Simulation summary

Li4Se3S [P3m1] | r2SCAN+rVV10 | average volume per atom 18 Å³ per atom
HfSnO4 [I41/amd] | MACE-MPA-0 (machine-learned potential) | average volume per atom 13 Å³ per atom
GaInPSb [R3m] | DFT (PBE) | average volume per atom 28 Å³ per atom
LiGdSe2 [R-3m] | DFT (PBEsol) | average volume per atom 23 Å³ per atom
S<sub>4</sub>SnTi [P2/m] | DFT-LDA | average volume per atom 20 Å³ per atom
BiNaSe<sub>2</sub> [Fd-3m] | DFT (PBE) | average volume per atom 27 Å³ per atom
AsCl<sub>2</sub>K<sub>4</sub>Na<sub>4</sub>P [Pm] | PW91 | average volume per atom 30 Å³ per atom
MgCdZn2O4 [Amm2] | DFT (PBE) | average volume per atom 14 Å³ per atom
CGeSi<sub>2</sub> [R3m] | DFT (PBEsol) | average volume per atom 15 Å³ per atom
vacancy-ordered double perovskite Cs2SnBr6 [Fm-3m] | DFT (PBEsol) | average volume per atom 35 Å³ per atom
AlCuO<sub>2</sub> [Pna2<sub>1</sub>] | DFT (PBEsol) | average volume per atom 11 Å³ per atom [observed: AlCuO2 (R-3m): volume 10.04 Å³/atom (diffraction)]
BaO<sub>6</sub>SrZr<sub>2</sub> [I4mm] | DFT (PBE) | average volume per atom 15 Å³ per atom
AsCo<sub>4</sub>S<sub>4</sub>Sb<sub>3</sub> [R3] | DFT (PBEsol) | average volume per atom 15 Å³ per atom
SnSiGe2 [Fmm2] | MS2 | average volume per atom 20 Å³ per atom
ordered Zr<sub>0.5</sub>Ti<sub>0.5</sub>O<sub>2</sub> [I-4m2] | DFT (PBE) | average volume per atom 13 Å³ per atom
ordered Al<sub>0.25</sub>In<sub>0.75</sub> [I4/mmm] | DFT (PBEsol) | average volume per atom 24 Å³ per atom